Simulation summary

1. Ti2InC [P63/mmc], -0.75% uniaxial strain parallel to [0001]: HSE min. optical phonon freq. at Γ (imag. as negative) 70.04 cm^-1
2. Cs2SrCaI6 [Fm-3m]: GGA-PBEsol (remark: doubtful) hole effective mass mh* harmonically averaged over directions 1.056 mₑ
3. Li2LaScTe4 [P2/m]: GGA-PBEsol (remark: doubtful) mean electronic dielectric constant ε∞ 9.943, mean long-wavelength refractive index 3.153
4. CaLaSe2 [P4/mmm]: GGA-PBEsol min. optical phonon freq. at Γ (imag. as negative) 79.43 cm^-1, ab-plane electron-phonon resistivity at 300 K 15.74 μΩ cm, phonon-induced electrical resistivity in the c direction at 300 K 16.88 μΩ cm, electron-phonon coupling parameter 0.208, electron mean free path at 300 K 12.71 nm
5. fcc Ir [Fm-3m], +1.6% uniaxial strain along [110], other dimensions held: HISS theoretical band gap 0.00 eV; vs experiment: unstrained Ir (fcc, Fm-3m): band gap 0 eV (a metal, no gap)
6. Na3NbSe4 [I-43m]: HSE E_f -1.08 eV atom⁻¹
7. CaAuO2 [C2/m]: PBEsol+D3 volume per atom 13.7 Å³/atom
8. CuNCO [P21/m]: rev-vdW-DF2 (remark: without LO-TO splitting) ω_max(Γ) 2242 cm^-1
9. K4SSe [R-3m]: PET-OMAD-S+D3(BJ) (machine-learned potential) E_f -1.17 eV atom⁻¹
10. Co2NiAl3 [C2/m], (001) plane strained biaxially by -1.5%: HSE min. optical phonon freq. at Γ (imag. as negative) 179.2 cm^-1
11. La2Au3Cu [Pmm2]: GGA-PBEsol volume per atom 22.6 Å³/atom
12. NiAuIn [Imma]: GGA-PBEsol longitudinal wave velocity of the polycrystalline aggregate 4.027 km/s, transverse elastic wave velocity in the polycrystal 2.094 km/s, Debye temperature from elastic wave velocities 266.4 K
13. CsLiTeBr5Cl [P1]: LDA formation energy referenced to the P312 phases of CsLiTeCl6 and CsLiTeBr6 -1.237 meV atom⁻¹
14. CdZn3SeTe3 [R3m]: GGA-PBEsol (remark: doubtful) εs 11.5
15. MgYLu2O [P4/mmm]: vdW-DF-cx average DOS within approximately ±0.2 eV of the Fermi level 0.552 states/eV per atom
16. Cs2TaBiO6 [Fm-3m]: MACE-MPA-0 (machine-learned potential) min. optical phonon freq. at Γ (imag. as negative) 87.58 cm^-1
17. InAl2NP2 [I-4m2]: MACE-MPA-0 (machine-learned potential) E_f -0.51 eV atom⁻¹
18. InAl5As3Sb3 [P3m1]: PET-OMAD-S (machine-learned potential) E_f -0.21 eV atom⁻¹
19. tetrapalladium sulfide [P-421c], under uniaxial strain of +3.6% in the [100] direction, other dimensions fixed: r2SCAN+SOC average DOS within approximately ±0.2 eV of the Fermi level 0.544 states/eV per atom, energy difference ΔE with respect to the unstrained lattice 12.27 meV atom⁻¹, uniaxial stress σ (positive in tension) 6.967 GPa
20. Mn2FeAl3 [P4/mmm]: r²SCAN average DOS within approximately ±0.2 eV of the Fermi level 0.602 states/eV per atom, spin polarization around the Fermi energy -36.33 %, maximum atom-resolved spin moment 3.127 μ_B
21. Pd5Sn [C2/m], +1.5% biaxial strain in the (010) plane: r²SCAN min. optical phonon freq. at Γ (imag. as negative) 98.44 cm^-1
22. SrPdCuGe2 [I-4m2], under 12 GPa: HSE average DOS within approximately ±0.2 eV of the Fermi level 0.326 states/eV per atom
23. NbAg2Au2 [Cm]: GGA-PBEsol average DOS within approximately ±0.4 eV of the Fermi level 0.755 states/eV per atom, Hill-averaged shear modulus GH 39.94 GPa, E_Hill 110.8 GPa, Γ-point frequency of the computational cell's topmost phonon branch 185.4 cm^-1, formation energy referenced to the I4/m phases of NbAu4 and NbAg4 -48.54 meV atom⁻¹, Poisson's ratio (Voigt–Reuss–Hill average) 0.387
24. Mg5Ni [P4/mmm]: GGA-PBEsol E_f -0.03 eV atom⁻¹
25. Cu3Sc3SeS5 [P31m], on the lattice of Cu3Al3SeS5: optB88-vdW theoretical minimum direct band gap 0.419 eV
26. AgCd2AlTe4 [I-42m], +3% biaxial strain in the (001) plane: GGA-PBEsol (remark: without LO-TO splitting) ω_max(Γ) 294 cm^-1
27. beta-vanadia [P21/m], -1.2% uniaxial strain parallel to [100]: MS1 theoretical minimum direct band gap 2.154 eV; vs experiment: unstrained V2O5 (Pmmn): smallest direct gap 2.3 eV (powder, diffuse reflectance)
28. Ba2Co2OSe2F2 [I4/mmm]: r²SCAN (remark: without LO-TO splitting) ω_max(Γ) 393 cm^-1
29. BeZnPb2Sb3P [P1]: PET-OMat-S (machine-learned potential) min. optical phonon freq. at Γ (imag. as negative) 44.62 cm^-1
30. LiMgGaO3 [Imm2]: PET-OMat-S (machine-learned potential) volume per atom 9.2 Å³/atom
31. BaNiPF [P4/nmm]: GGA-PBEsol volume per atom 18.1 Å³/atom
32. P2Se [P21/m]: rVV10 Hill-averaged shear modulus GH 23.13 GPa, E_Hill 54.51 GPa, Poisson's ratio (Voigt–Reuss–Hill average) 0.178